## VGaO3 (space group P63/mmc)
MACE-MPA-0 (machine-learned potential) results
volume: 10.7 Å3/atom

## Mo3Co5 (space group P4/mmm)
PBEsol results
remark: doubtful: it relaxed to a cell whose proportions differ from the given one's by over 8%
magnetic moment: 0.00 μB per atom

## Ba6SnO8 (space group Fm-3m)
LDA results
volume: 20.1 Å3/atom

## parkerite-type Bi2Pd3Se2, -1.5% uniaxial strain along [001]
vdW-DF results
density of states N(E) averaged over approximately E_F ± 0.4 eV: 0.381 states/eV per atom
energy relative to the unstrained structure: 0.720 meV atom⁻¹
stress along the uniaxial loading direction (positive for tension): -0.656 GPa

## Cu2HgSnSe4 (space group I-4)
r2SCAN results
volume: 24.7 Å3/atom
observed: Cu2HgSnSe4 (I-42m): volume = 24.25 Å³/atom (diffraction)

## IrGe (space group P6_3/mmc)
HSE06 results
bulk modulus B_0: 213 GPa

## FeGaZn3O6 (space group R3m)
PET-OMat-S (machine-learned potential) results
bulk modulus B_0: 147 GPa

## Zn2HgBeSe4 (space group R3m), +3% uniaxial strain along [0001]
HSEsol results
computed E_g (direct): 0.972 eV

## Mn6B2Si (space group Immm), -0.8% biaxial strain in the (100) plane
r2SCAN results
volume: 9.3 Å3/atom

## Hg2Cd4S5Se (space group P3m1)
Stillinger-Weber (force field) results
remark: without LO-TO splitting
ω_max(Γ): 378 1/cm

## SnHg3S4 (space group P-43m), +1% biaxial strain in the (001) plane
HSE06 results
remark: doubtful
hole effective mass (harmonic mean over directions): 0.973 m_0

## AuYOS (space group Cmme)
OFR2 results
computed band gap: 0.53 eV